At the GGA-PBE level, Fe3PdN (space group #221) (at the lattice parameters of Fe3NiN) shows a magnetic moment of 1.57 μB per atom.
At the GGA-PBE level, In3GaSb4 (space group #8) shows a mean distance between the antimony site and the 4 closest atoms of 2.830 Å.
At the r²SCAN level, Cu2AuAl (space group #225) (P = 5 GPa) shows a density of states within about 0.2 eV of the Fermi energy of 0.242 states/eV per atom and an average electron speed at the Fermi level of 13.17 10⁵ m/s.
At the WC level, normal spinel magnesium orthostannate (space group #227) shows a formation energy from the elements of -2.32 eV atom⁻¹.
According to rigid-ion Morse (force field), BaCaTi2O6 (space group #44) (remark: doubtful) has a B0 of 168 GPa.
At the vdW-DF-cx level, Al4PAs2Sb (space group P3m1) (remark: doubtful: it includes the strain energy of another functional's geometry) shows a formation energy from the elements of -0.37 eV atom⁻¹.
According to GGA-PBE, body-centered cubic elemental lithium (remark: doubtful: the k-mesh, or the interpolation on it, may be too coarse) has a V/N of 20.3 A^3/atom. As measured, it has a volume of 21.61 Å³/atom (293 K, diffraction).
At the LDA level, La2Co3 (space group #64) ((001) biaxial strain, ε = +2%) shows a magnetic moment of 0.38 μB per atom.
At the PBE+D3(BJ) level, α-Ga2O3 (space group R-3c) (+1% biaxial strain in the (0001) plane) shows a directional harmonic mean hole mass ⟨1/mh*⟩⁻¹ of 1.483 mₑ.
At the PET-OMat-S (machine-learned potential) level, InGa2P3 (space group P3m1) shows a V/N of 22.7 A^3/atom.
According to PBE+U, MgLa4V3O12 (space group P-1) has a magnetic moment of 0.15 μB per atom.
According to LDA (VWN), anatase TiO2 (space group I41/amd) (-2% biaxial strain in the (110) plane) (remark: doubtful) has a directional harmonic mean hole mass ⟨1/mh*⟩⁻¹ of 1.384 mₑ. In the lab, unstrained TiO2 (anatase, I41/amd) shows a hole mass of 0.8 m_e.
According to MACE-MPA-0 (machine-learned potential), vysotskite (palladium monosulfide) (space group #84) (P = 3 GPa) has a V/N of 17.6 A^3/atom. As measured, PdS (P42/m) at ambient pressure has a volume of 17.07 Å³/atom (diffraction).
According to GGA-PBEsol, fluorite-type silicon(IV) oxide has a lowest zone-centre optic mode frequency (negative when imaginary) of 286.8 cm^-1, an average ε∞ of 4.356, a zero-frequency electronic refractive index (directional average) of 2.087 and a birefringence (ne − no) of 0.000. In the lab, SiO2 (amorphous) shows an electronic permittivity of 2.13 (293 K, square of refractive index). In the lab, SiO2 (phase not stated) shows a refractive index of 1.55 (average index) and a size of the birefringence of 0.009.
At the PET-OMat-S (machine-learned potential) level, rutile MgF2 (space group P42/mnm) (on the lattice of CoF2) shows a B0 of 69 GPa. Experiment gives unstrained MgF2 (rutile, P42/mnm) a bulk modulus of 99.63 GPa (single crystal, 298 K, isothermal, Hill average from single-crystal constants, ultrasonic pulse).
According to GGA-PBE, HfWTi2O8 (space group #115) ((110) in-plane biaxial strain of +3%, no out-of-plane cell relaxation) has a largest atomic spin magnetic moment of 0.505 μB, a strain-induced change in total energy of 19.51 meV/atom and a mean biaxial stress (tension positive) of 8.584 GPa.
According to r²SCAN, AuV3O8 (space group #11) has a magnetic moment of 0.00 μB per atom.
According to LDA, TiSiTe2 (space group #25) (P = 4.5 GPa) has a N(EF) of 0.539 states/eV per atom.
According to SevenNet-l3i5 (machine-learned potential), Sn2Ge3Si7 (space group #8) has a V/N of 23.4 A^3/atom.
According to GGA-PBEsol, Ta10Ge5Si (space group #42) ((001) biaxial strain, ε = -1.2%) has a cell parameter a of 9.205 Å, a length of lattice vector b of 11.79 Å, a lattice constant c of 9.398 Å, a density ρ of 14.33 g/cm^3, an average nearest-neighbor distance ⟨dNN⟩ of 2.588 Å and a d_min(Ge–first shell) of 2.507 Å.
According to r²SCAN, Ta4AlC3 (space group P63/mmc) (-2.4% biaxial strain in the (0001) plane) has a calculated energy band gap of 0.00 eV. Experimentally, unstrained Ta4AlC3 (β, P63/mmc) has a band gap of 0 eV (metallic, no gap).
At the PET-OMat-S (machine-learned potential) level, SnC8Si (space group #1) (P1 ordering, 80% unlike pairs) shows a V/N of 8.3 A^3/atom.
At the GGA-PBEsol level, Mg2ScTa (space group Pmm2) (+2.4% biaxial strain in the (001) plane) shows a longest Sc–neighbour distance in the first coordination sphere of 3.215 Å and a strain along the (001) plane normal of -1.971 %.
According to LDA, Hg2Zn5S6Te (space group #160) ((0001) biaxial strain, ε = +1%) has a strain-induced change in total energy of 1.502 meV/atom and a mean biaxial stress (tension positive) of 1.096 GPa.